DFT results

| crystal | symmetry | case | theory | remark | result | lab value |
|---|---|---|---|---|---|---|
| ordered Sn0.5Ge0.25Si0.25 | No. 25 | at 1 GPa | r2SCAN | - | theoretical band gap E_g 0.00 eV | - |
| In3BAl2Sb6 | Pmm2 | - | r2SCAN | - | V/N 30.0 Å3/atom | - |
| potassium hexafluoroiridate(V) | No. 166 | - | PBEsol | - | V/N 15.5 Å3/atom | - |
| wurtsalt ZnZrN2 | P3m1 | - | LC-ωPBE | - | theoretical band gap E_g 8.13 eV | - |
| Au2S3Si | No. 9 | - | r2SCAN+rVV10 | - | theoretical minimum direct band gap 2.226 eV | - |
| CdPd3 | No. 221 | - | vdW-DF3-opt1 | doubtful | avg. Fermi velocity v_F 3.363 10⁵ m/s | - |
| InRh2Sn3 | No. 42 | - | r2SCAN | - | density of states within about 0.2 eV of the Fermi energy 0.427 states/eV per atom | - |
| tellurium | No. 152 | at 1 GPa | r2SCAN | - | C33 74.24 GPa; C44 33.28 GPa; ν_H 0.234; v_L (polycrystal) 2.749 km s⁻¹; isotropic aggregate V_S 1.621 km s⁻¹; θ_D^el 164.9 K | Te (P3121) at ambient pressure: Debye temperature = 153 K (low temperature limit); Te (P3221) at ambient pressure: transverse speed of sound = 1.41 km/s (polycrystal, 98% dense, ultrasonic pulse-echo); Te (hexagonal, P3121) at ambient pressure: Poisson's ratio = 0.33, longitudinal speed of sound = 2610 m/s (293 K); Te (trigonal, P3121) at ambient pressure: C33 = 72.2 GPa (single crystal), C44 = 30.94 GPa (single crystal, 298 K) |
| Mg5Ti3 | No. 47 | on the lattice of Ti3In5 | TM | - | density of states within about 0.2 eV of the Fermi energy 0.764 states/eV per atom; spin polarisation near the Fermi level 12.30 %; highest spin magnetic moment among all atomic sites 0.693 Bohr magnetons | - |
| strontium thioindate | No. 97 | - | WC | - | theoretical band gap E_g 2.10 eV | - |
| N4Y5 | No. 166 | - | vdW-DF3-opt2 | - | E_form -1.75 eV atom⁻¹ | - |
| GeMn2Ni | No. 123 | - | r2SCAN | - | density of states within about 0.4 eV of the Fermi energy 0.614 states/eV per atom; spin polarisation near the Fermi level -18.60 %; highest spin magnetic moment among all atomic sites 3.757 Bohr magnetons | - |
| Al2Mg2SeTe4 | No. 164 | +0.5% uniaxial strain along [1-100] | vdW-DF2 | - | V/N 31.4 Å3/atom | - |
| low-cristobalite aluminium orthophosphate | - | - | r2SCAN | - | V/N 14.7 Å3/atom | AlPO4 (P3121): volume = 12.89 Å³/atom (diffraction) |
| B3As2Sb | I-4m2 | - | PET-OMAD-S (machine-learned potential) | - | V/N 15.0 Å3/atom | - |
| Mo2Ge3 | I4/mmm | - | r2SCAN | - | mass per unit volume 9.020 g/cm^3; ⟨d_NN⟩ 2.673 angstrom; a 3.249 angstrom; unit cell dimension c 14.29 angstrom; average distance from the Mo site to its 14 nearest neighbors 2.882 angstrom | - |